{"formula": "Hf2ZrS6", "sg": "P-31m", "case": "nanosheet, 1L nanosheet", "xc": "DFT (PBE)", "ionization energy [eV]": 6.37}
{"formula": "monoclinic InSe", "case": "nanosheet, thickness of 3 layers", "xc": "r2SCAN+rVV10", "ionization energy [eV]": 5.74}
{"formula": "ZnTiSb2", "sg": "R3m", "case": "nanosheet, thickness of 4 layers", "xc": "optB88-vdW", "remark": "doubtful", "ionization energy [eV]": 4.55}
{"formula": "Mo2Se2STe", "case": "nanosheet", "xc": "DFT-LDA", "ionization energy [eV]": 5.48}
{"formula": "4H-Ge", "case": "(0001) face, 6.7-Å-thick slab passivated with hydrogen", "xc": "rev-vdW-DF2", "ionization energy [eV]": 4.78}
{"formula": "orthorhombic YMnO3", "sg": "Pnma", "case": "(1 0 0) face, film thickness 8.4 Å", "xc": "DFT (PBEsol)", "ionization energy [eV]": 4.16}
{"formula": "Cd4SSeTe2", "sg": "Cm", "case": "(010) surface, 6.6 Å film", "xc": "DFT (PBE)", "ionization energy [eV]": 5.43}
{"formula": "SrAgSeF", "sg": "P4/nmm", "case": "(100) surface, 4.2 Å film", "xc": "DFT (PBEsol)", "ionization energy [eV]": 4.48}
{"formula": "HfNF", "sg": "F-43m", "case": "(1 1 0) face, film thickness 5.4 Å", "xc": "DFT (PBEsol)", "ionization energy [eV]": 5.01}
{"formula": "Mg2Pb", "sg": "Fm-3m", "case": "(111) surface, 4.0 Å film", "xc": "DFT (PBE)", "ionization energy [eV]": 3.59}
{"formula": "hexagonal GaS", "case": "nanosheet, thickness of 2 layers", "xc": "r2SCAN+D3(BJ)", "ionization energy [eV]": 6.26, "experiment": "GaS (P63/mmc): ionisation energy 6.5 eV (ultraviolet photoemission in ultrahigh vacuum)"}
{"formula": "Ga3As2P", "sg": "I-4m2", "case": "(1 0 0) face, film thickness 4.0 Å", "xc": "DFT (PBEsol)", "ionization energy [eV]": 5.29}
{"formula": "wurtzite MgO", "sg": "P6_3mc", "case": "(10-10) face, film thickness 17.2 Å", "xc": "hybrid DFT (HSE06)", "ionization energy [eV]": 6.54, "experiment": "MgO (Fm-3m): ionisation energy 6.7 eV (MIES)"}
{"formula": "wurtzite ZnO", "case": "(10-10) face, film thickness 11.4 Å", "xc": "r2SCANh+D4", "ionization energy [eV]": 6.56, "experiment": "ionisation energy 7.82 eV ((10-10) face)"}
{"formula": "YSc2InN4", "sg": "I-4m2", "case": "(1 0 0) face, film thickness 11.6 Å", "xc": "revTPSS", "ionization energy [eV]": 3.64}
{"formula": "CsRbO2", "sg": "Imm2", "case": "(1 0 0) face, film thickness 6.3 Å", "xc": "PBE+D4", "ionization energy [eV]": 1.91}